First-principles data

Formula & Symmetry & Case & Functional & Result & experiment \\
\hline
Li$_{2}$Mn$_{3}$I$_{8}$ & R-3m & - & r2SCAN+rVV10 & volume 31.5 Å³ per atom & - \\
Ba6SrZr(BO3)6 & R-3 & (11-20) surface & G₀W₀@r2SCAN, with the vacuum from r2SCAN & G0W0 electron affinity -1.49 eV; IP (G0W0, most stable surface) 5.52 eV & - \\
Y$_{2}$PbS & I4$_{1}$/amd & - & r2SCAN meta-GGA & elongation of the Wulff shape 1.08; flatness of the equilibrium crystal habit 1; surface area fraction of the dominant form on the equilibrium crystal shape 68 %; mean specific surface energy of the Wulff polyhedron 0.60 J/m^2; ΔE$_{f}$ (5 nm particle) -1.294 eV per atom; contribution of {001} to the surface area of the equilibrium crystal shape (ECS) 31.6 % & - \\
CoSi26C27 & F-43m & (110) surface & r2SCAN meta-GGA & surface formation energy 3.06 J/m^2 & - \\
MnCu$_{3}$Si$_{8}$P$_{12}$ & P1 & - & r2SCAN meta-GGA & formation energy per atom -0.25 eV per atom & - \\
(111) ScIn$_{7}$Si$_{8}$O$_{28}$ surface & C2 & - & r2SCAN meta-GGA & surface formation energy 1.05 J/m^2 & - \\
Zr$_{2}$Ta$_{2}$C$_{3}$ & C2/m & argon interstitial & r2SCAN meta-GGA & Ar–host binding energy for a single guest atom -8.05 eV; relaxation volume Ω$_{rel}$ of an interstitial argon atom 18.0 Å3; Ar-induced change in net cell magnetic moment (one atom added) 0.00 μB & - \\
CaAu$_{2}$Sn$_{3}$ & C2/m & - & r2SCAN meta-GGA & bulk modulus K 60 GPa & - \\
Cu$_{2}$BeGeSe$_{4}$ & I-4 & - & r2SCAN+rVV10 & bulk modulus K 75 GPa & - \\
(110) La$_{3}$IrCd$_{3}$ surface & Fd-3m & - & r2SCAN meta-GGA & surface formation energy 0.87 J/m^2 & - \\
InVO$_{4}$ & Cmcm & - & r2SCAN meta-GGA & static dielectric constant κ 8.9 & - \\
Zn$_{2}$Ge$_{2}$As$_{3}$P & C2 & - & HSE06 hybrid DFT & calculated smallest valence-to-conduction band separation at the same k-point 1.35 eV & - \\
Tl$_{3}$SbS$_{3}$ & R3m & - & r2SCAN meta-GGA & net spin moment 0.00 μB per atom & - \\
Fe$_{15}$O$_{16}$ & P1 & - & HSE06 hybrid DFT & calculated density 5.65 g/cm3; decomposition energy (negative if stable) 34 meV atom⁻¹ & - \\
Ti$_{6}$CN$_{2}$ & P4$_{2}$/mnm & Y at infinite dilution & r2SCAN meta-GGA & solution energy of Y 2.03 eV; Y dissolution enthalpy under solute-saturated conditions 2.03 eV; relaxation volume of the Y solute 10.9 Å3 & - \\
Ba3MoO6 & R-3 & (21-34) surface & HSE06, as a correction to r2SCAN+rVV10 & ionization energy (HSE06) 5.03 eV; HSE06 electron affinity 1.25 eV & - \\
CrSnAsO$_{6}$ & P4$_{2}$nm & - & r2SCAN+U & formation energy per atom -1.85 eV per atom & - \\
BaGaBi$_{2}$ & Cmcm & - & r2SCAN+rVV10 & volume 34.1 Å³ per atom & - \\
LiIn$_{5}$S$_{8}$ & F-43m & - & HSE06 hybrid DFT & calculated band gap 1.67 eV & - \\
Fe$_{6}$Ga & R-3m & - & r2SCAN meta-GGA & elongation of the Wulff shape 1; flatness of the equilibrium crystal habit 1.04; mean specific surface energy of the Wulff polyhedron 2.29 J/m^2; ΔE$_{f}$ (5 nm particle) 0.138 eV per atom; ECS sphericity 0.97 & - \\
LaPS & Pnma & - & a calculation of effective masses (r2SCAN on HSE06's structure, without spin-orbit coupling) & energy separation to the next band at the valence band maximum 0.04 eV & - \\
ScZr2N3 & Immm & (010) surface & r2SCAN meta-GGA & surface formation energy 1.59 J/m^2 & - \\
(102) ErAsTe surface & Pnma & - & r2SCAN+rVV10 & surface formation energy 0.93 J/m^2 & - \\
Li5Ba2Cd12 & R-3m & - & r2SCAN+rVV10 & bulk modulus K 39 GPa & - \\
Ta$_{5}$Al$_{3}$C & P6$_{3}$/mcm & - & r2SCAN meta-GGA & formation energy per atom -0.41 eV per atom & - \\
MgZnSi$_{2}$As$_{4}$ & I-4 & - & HSE06 hybrid DFT & calculated smallest valence-to-conduction band separation at the same k-point 1.81 eV; calculated band gap including spin-orbit coupling 1.75 eV; calculated density 4.10 g/cm3; decomposition energy (negative if stable) 12 meV atom⁻¹ & - \\
monoclinic Cu$_{2}$SiS$_{3}$ & Cc & rhodium-on-silicon substitution & the study of a defect (r2SCAN, against HSE06's band edges) & ΔH$_{f}$ of the defect at E$_{F}$ = E$_{VBM}$ + E$_{g}$/2 in its most favorable growth limit 2.59 eV & - \\
NiSb2O4 & P42/mbc & - & HSE06 hybrid DFT & volume 15.2 Å³ per atom & volume 14.79 Å³/atom (diffraction) \\
AgMgGaTe$_{3}$ & C222 & - & r2SCAN+rVV10 & shear modulus μ 15 GPa; elastic modulus 41 GPa & - \\
ScMg$_{2}$In$_{3}$ & Cmmm & - & r2SCAN meta-GGA & net spin moment 0.00 μB per atom & - \\
(111) PtS surface & P4$_{2}$/m & - & r2SCAN meta-GGA & surface formation energy 1.21 J/m^2 & - \\
Hg3TeS2 & C2 & - & r2SCAN+rVV10 & bulk modulus K 23 GPa & - \\